Crystal  Symmetry  Case  Theory  Remark  Result  measured
Al2BP2As  P3m1  -  PET-MAD-S 1.6 (machine-learned potential)  -  shear modulus (Hill average) 60.26 GPa; Young's modulus (Hill average) 148.8 GPa; elastic constant C11 173.0 GPa; elastic constant C12 50.45 GPa; elastic constant C13 43.84 GPa; elastic constant C33 221.7 GPa  -
Ti4Nb4Zn  I4/mmm  neutral Nb-on-Ti antisite, 27-atom cell, from the pure elements  DFT-PBEsol  -  formation energy 0.00 eV  -
Zn3Cd2S3Se2  Immm  -  DFT-r2SCAN  -  volume 19.0 Å³/atom  -
MoNbN  #156  V_Nb^0, 27-atom supercell  MS-PBEl  -  density of states within about 0.4 eV of the Fermi level 0.482 states/eV per atom  -
A15 Cr3Ge  -  Sn_Ge, 1 in every 8 substituted  DFT-PBEsol  -  density of states within about 0.4 eV of the Fermi level 0.769 states/eV per atom  -
copper(II) metasilicate  #51  Fe_Cu, 1 in every 8 substituted  rVV10  not the ground state; doubtful: the cell isn't fully relaxed  calculated widest gap near the Fermi level 0.230 eV; calculated gap between filled and empty levels 0.000 eV  undoped CuSiO3 (dehydrated dioptase, R-3): band gap = 3.52 eV (powder, 300 K, UV-VIS reflectance)
MgPt2Al  P4/mmm  (110) surface, 6.1 Å film  optB88-vdW  -  density of states within about 0.2 eV of the Fermi level 0.428 states/eV per atom  -
LaIrSn  P-62m  -  DFT-HSE06  -  density of states within about 0.2 eV of the Fermi level 0.563 states/eV per atom  -
Ga3SeS2  #8  isolated sheet, 1 monolayer  r²SCAN+D3(BJ)  -  mean distance to the nearest neighbour 2.362 Å; height between the outermost atoms 4.705 Å; lattice constant a 3.652 Å; lattice constant b 18.93 Å  -
silver tetrathiophosphate  #31  Co_P, 1 in every 4 substituted  DFT-HSE06  -  calculated gap between filled and empty levels 1.004 eV  -
copper antimony disulphide  #15  (0 0 1) face, film thickness 10.6 Å  MS-B86bl  -  electron affinity 4.47 eV  CuSbS2 (phase not stated): electron affinity = 3.43 eV (measured ionisation energy minus 300 K indirect gap, XPS and optical absorption)
RbLiRhF6  P312  (11-20) surface, 7.9 Å film  DFT-PBEsol  -  work function 6.76 eV  -
BiCa2As  #123  -  DFT-PBEsol  -  volume 26.2 Å³/atom  -
In2Au6Pd  #12  -  HSEsol  -  calculated band gap 0.00 eV  -
LaCuO3  R-3c  Hg substituting for Cu, 1 in 8  BEEF-vdW  -  density of states within about 0.4 eV of the Fermi level 0.272 states/eV per atom  -
Zr8CN2  #12  (0 1 0) face, film thickness 7.7 Å  r²SCAN+D3(BJ)  -  density of states within about 0.2 eV of the Fermi level 0.784 states/eV per atom  -
VMg4O5  #87  (0 0 1) face, film thickness 8.5 Å  DFT-PBEsol  not the ground state  surface energy 1.06 J/m2  -
Ga4Au3Ba2Ge  #21  -  DFT-r2SCAN  -  lattice constant a 6.523 Å; lattice constant b 6.552 Å; lattice constant c 10.65 Å  -
SnGe5  #11  Ga_Sn, 1 in every 8 substituted  r²SCAN+SOC  doubtful: it includes the strain energy of another functional's geometry  substitution energy -0.19 eV  -
Al2Cu2Ca  #139  -  DFT-HSE06  -  density of states within about 0.4 eV of the Fermi level 0.394 states/eV per atom  -
ordered TaW0.5Mo2.5N4  #156  P_N (site 3 of 8), 12.5% P substitution  DFT-PBEsol  -  density of states within about 0.4 eV of the Fermi level 0.405 states/eV per atom  -
PdPt2Ge4  #166  (11-20) face, film thickness 4.0 Å  DFT-HSE06  -  density of states within about 0.2 eV of the Fermi level 0.493 states/eV per atom  -
Mn6FeCo5  Immm  -  DFT-PBEsol  -  lowest optical phonon at the zone centre (negative if imaginary) 149.9 cm⁻¹  -
PbCdO3  #148  -  DFT-r2SCAN  doubtful: the gap is so narrow that the bands may be inverted  hole mass (harmonic mean over directions) 1.985 m_e  -